Crystal, Symmetry, System, experiment, Method, Remark, Volume [Å³/atom]
InRhRuHf, #131, -, -, MACE-MPA-0 (machine-learned potential), -, 16.8
HBr (hydrogen bromide), #107, -, HBr (Cmc21): volume 23.36 Å³/atom (diffraction), LDA, -, 19.5
AlPt₂Cr, #123, -, -, PBEsol, -, 14.3
MoTi₄GeSi₂, #63, -, -, r2SCAN, -, 15.0
Mg₄SSe₂Te, #25, at 2 GPa, -, PET-MAD-S 1.6+D3(BJ) (machine-learned potential), -, 25.5
Sn₃Fe₂La₉, #164, -, -, PBEsol, -, 28.7
Ga₂ZnSiO₆, #187, -, -, rev-vdW-DF2, -, 10.7
MnAl (manganese aluminum), #221, -1.5% uniaxial strain along [111], -, TM, -, 12.4
InB₃N₂P₂, #25, -, -, rev-vdW-DF2, -, 14.1
CuLaSrS₃, #63, +1.6% uniaxial strain along [010], -, r2SCAN, -, 24.0
Hg₂Cd₂Te₃S, #1, -1% uniaxial strain along [001], -, PBEsol, doubtful: it relaxed to a cell whose proportions differ from the given one's by over 8%, 31.8
Ga₆ScY, #123, -, -, WC, -, 17.9
Ga₆Ca₄O₁₂S, #217, -, -, r2SCAN, -, 17.3
Ga₂In, #139, +2% uniaxial strain along [100], -, PET-MAD-S 1.6 (machine-learned potential), -, 20.7
MnPbBaO₄, #107, -, -, HSE06, -, 14.1
AlAgClBr₃, #1, -, -, PBEsol, -, 31.0
GaAuTe₂, #122, -, -, MS0, -, 29.3
CH₅NSe₂, #7, at 4 GPa, -, r2SCAN+D3(BJ), -, 11.7
infinite-layer CuSrO₂, -, +1.5% uniaxial strain along [001], -, CHGNet 0.3.0 (machine-learned potential), -, 13.7
VTiN₂, #12, +0.75% uniaxial strain along [001], -, PBEsol, -, 9.0
wurtzite cadmium(II) sulfide, -, -, volume 25.12 Å³/atom (diffraction), r2SCAN, -, 25.5
WTa₂SiC₄, #156, -, -, PET-OMAD-S (machine-learned potential), -, 12.7
Au₂BaF₁₂, #115, -, -, r2SCAN+D3(BJ), -, 16.9
CdCaOS, #186, -, -, PBEsol, -, 19.2